{"compound": "triclinic CuLi2O8W2", "space_group": "P-1, no. 2", "method": "DFT-PBE", "highest spin magnetic moment among all atomic sites [Bohr magnetons]": 0.598, "measured": "ordered moment = 0.65 μB (for Cu, 1.5 K, neutron powder diffraction)"}
{"compound": "beta-N2SZr2", "system": "neutral Zr self-interstitial (Zr_i), 40-atom cell", "method": "DFT (LDA)", "highest spin magnetic moment among all atomic sites [Bohr magnetons]": 0.000}
{"compound": "rhombohedral BrINi", "space_group": "R3m, no. 160", "system": "neutral I-on-Br antisite defect (I_Br), 24-atom cell", "method": "rev-vdW-DF2", "highest spin magnetic moment among all atomic sites [Bohr magnetons]": 1.231}
{"compound": "monoclinic CrPSe4", "space_group": "C2/m, no. 12", "system": "2D sheet, 2 layers", "method": "DFT (LDA)", "highest spin magnetic moment among all atomic sites [Bohr magnetons]": 3.174}
{"compound": "rhombohedral AsHf12S20Se3", "space_group": "R3, no. 146", "method": "DFT (LDA)", "remark": "doubtful", "highest spin magnetic moment among all atomic sites [Bohr magnetons]": 0.000}
{"compound": "monoclinic Hf2O8TiV", "space_group": "Pm, no. 6", "method": "DFT-PBE", "highest spin magnetic moment among all atomic sites [Bohr magnetons]": 0.940}
{"compound": "rhombohedral FePd", "space_group": "R-3m, no. 166", "system": "(11-20) surface, 4.0 Å film", "method": "DFT-PBEsol", "remark": "doubtful: differences from other cells or methods may come from unequal k-meshes, smearings or other settings", "highest spin magnetic moment among all atomic sites [Bohr magnetons]": 2.965}
{"compound": "trigonal Mo3Se2Te6W", "space_group": "P3m1, no. 156", "system": "Sb replacing W (Sb_W), 1 in 4", "method": "rVV10", "highest spin magnetic moment among all atomic sites [Bohr magnetons]": 0.096}
{"compound": "O3-CrNaO2", "method": "DFT-PBE", "remark": "not the ground state", "highest spin magnetic moment among all atomic sites [Bohr magnetons]": 2.781}
{"compound": "orthorhombic CrI2", "space_group": "Cmc2_1, no. 36", "system": "2D sheet, 4 layers", "method": "DFT-HSE06", "highest spin magnetic moment among all atomic sites [Bohr magnetons]": 3.831}
{"compound": "monoclinic As5Ga5InP", "space_group": "Cm, no. 8", "system": "neutral P-on-Ga antisite defect (P_Ga) (site 2 of 5), 36-atom cell", "method": "DFT-HSE06", "highest spin magnetic moment among all atomic sites [Bohr magnetons]": 0.000}
{"compound": "monoclinic Ge18PSi23", "space_group": "Cm, no. 8", "method": "r²SCANh", "remark": "doubtful", "highest spin magnetic moment among all atomic sites [Bohr magnetons]": 0.015}
{"compound": "VNbO4", "space_group": "I-4m2", "system": "(100) surface, 3.9 Å film", "method": "DFT-PBE", "highest spin magnetic moment among all atomic sites [Bohr magnetons]": 1.668}
{"compound": "tolbachite (Cl2Cu)", "method": "vdW-DF-cx", "remark": "doubtful", "highest spin magnetic moment among all atomic sites [Bohr magnetons]": 0.047, "measured": "ordered moment = 0.5 μB (for Cu, at 2 K, by neutron diffraction, on a powder)"}
{"compound": "triclinic Al2NbO8Ta", "space_group": "P1, no. 1", "system": "N replacing O (N_O) (site 4 of 8), 1 in 24", "method": "DFT-PBE", "remark": "doubtful", "highest spin magnetic moment among all atomic sites [Bohr magnetons]": 0.462}
{"compound": "θ-Al2O3", "system": "N replacing O (N_O) (site 2 of 3), 1 in 18", "method": "DFT-PBEsol", "remark": "doubtful", "highest spin magnetic moment among all atomic sites [Bohr magnetons]": 0.528}
{"compound": "CdCl2-type NiCl2", "space_group": "R-3m", "method": "r²SCAN0", "highest spin magnetic moment among all atomic sites [Bohr magnetons]": 1.723, "measured": "ordered moment = 2.11 μB (for Ni)"}
{"compound": "tetragonal ordered Zr0.75Ti0.25O2", "space_group": "I-42m, no. 121", "system": "Nb replacing Zr (Nb_Zr) (8-fold site), 1 in 12", "method": "DFT-r2SCAN", "remark": "doubtful: two programs disagree under PBEsol", "highest spin magnetic moment among all atomic sites [Bohr magnetons]": 0.768}
{"compound": "rhombohedral Co2Cs4F12LiNa", "space_group": "R3m, no. 160", "method": "PBE0", "highest spin magnetic moment among all atomic sites [Bohr magnetons]": 3.304}
{"compound": "Mn2SeTe", "space_group": "Cm", "method": "DFT-PBE", "highest spin magnetic moment among all atomic sites [Bohr magnetons]": 4.070}
{"compound": "L10 FeNi", "method": "DFT-HSE06", "highest spin magnetic moment among all atomic sites [Bohr magnetons]": 3.186, "measured": "FeNi (alloy, Fm-3m): ordered moment = 2.6 μB (for Fe, neutron diffuse scattering)"}
{"compound": "alpha-Cl3Ti", "space_group": "R-3, no. 148", "method": "DFT (LDA)", "highest spin magnetic moment among all atomic sites [Bohr magnetons]": 0.721}
{"compound": "monoclinic CuF4Na2", "space_group": "P2_1/c, no. 14", "method": "DFT-r2SCAN", "highest spin magnetic moment among all atomic sites [Bohr magnetons]": 0.765}
{"compound": "O3-type NaCrS2", "space_group": "R-3m", "method": "DFT-PBEsol", "highest spin magnetic moment among all atomic sites [Bohr magnetons]": 2.682, "measured": "ordered moment = 2.48 μB (for Cr, powder neutron diffraction)"}